| Compound | Space group | System | Functional | Remark | Result | measured |
|---|---|---|---|---|---|---|
| CdHgSSe | Pmm2 | - | DFT-PBE | - | Voigt–Reuss–Hill shear modulus 15.04 GPa; polycrystalline Young's modulus (Hill) 40.81 GPa; VRH Poisson's ratio 0.357; polycrystalline longitudinal sound velocity 3.294 km/s; polycrystalline transverse sound velocity 1.554 km/s; Debye temperature from elastic constants 170.9 K | - |
| CrSnF6 | R-3 | - | DFT-PBE | - | ρ 3.711 g/cm^3; avg. NN distance rNN 1.980 Å; a-axis length 5.587 Å; unit-cell edge length c 14.14 Å; average nearest-neighbor distance at the 6-coordinate Cr site 1.959 Å | - |
| Ga4PN3 | P-43m | - | DFT (LDA) | - | volume per atom 13.0 Å3/atom | - |
| BiCa3Cl3 | Pm-3m, #221 | - | AM05 | without LO-TO splitting | highest optical phonon frequency at Γ 251 1/cm | - |
| epsilon-FeSi | - | under 4 GPa | GW (G₀W₀@PBE) | doubtful: the step to a band edge, which was taken from another method's bands, may not hold here | calculated E_gap 0.19 eV | FeSi (cubic, P213) at ambient pressure: band gap = 0.06 eV (approximate, below 100 K; gap closes at higher temperature) |
| MnFe2Pt4Ni5 | P4mm | -3% uniaxial strain along [001] | DFT-PBEsol | - | net spin moment 1.17 μ_B/atom | - |
| MoWSe2Te2 | P3m1, #156 | -1.5% biaxial strain parallel to (0001), zero out-of-plane strain | PBE+rVV10L | - | hole effective mass mh* harmonically averaged over directions 1.152 m0 | - |
| NbGaC2 | P63mc, #186 | - | DFT-r2SCAN | - | effective mass of electrons 0.40 m0 | - |
| SiC | P-6m2, #187 | uniaxial strain ∥ [1-100]: +2%, transverse dimensions constant | LAK | doubtful | hole effective mass mh* harmonically averaged over directions 0.804 m0 | unstrained SiC (α, hexagonal, P63mc): hole mass = 1 m_e |
| HgPbSeTe | P3m1, #156 | - | PBE+D3(BJ) | - | calculated min. direct gap 0.706 eV | - |
| Ba2HgFeS4 | P4/mmm | +0.5% biaxial strain in the (110) plane | DFT-PBEsol | - | total density of states (TDOS) at EF 0.313 states/eV per atom; spin polarization around the Fermi energy -75.94 %; highest spin magnetic moment among all atomic sites 2.732 μB; strain energy 0.300 meV per atom; average in-plane stress (tensile positive) 0.365 GPa | - |
| PbSn3S2Se2 | - | 2D sheet, +0.75% equibiaxial in-plane strain | PBE0@PBE | doubtful | E_vac − E_CBM 2.78 eV | - |
| CdPbSSe | Pmm2, #25 | with the lattice vectors of PbZnSSe | DFT-HSE06 | - | calculated E_gap 1.07 eV | - |
| KSe | P-62m, #189 | - | optB88-vdW | - | volume per atom 34.4 Å3/atom | - |
| 2H-Ge | - | +0.5% uniaxial strain parallel to [11-20] | DFT (LDA) | - | volume per atom 21.9 Å3/atom | unstrained Ge (Fd-3m): volume = 22.64 Å³/atom (298 K, diffraction) |
| SnVAs2Cl2 | P2/m, #10 | under 2 GPa | DFT (LDA) | - | net spin moment 0.07 μ_B/atom | - |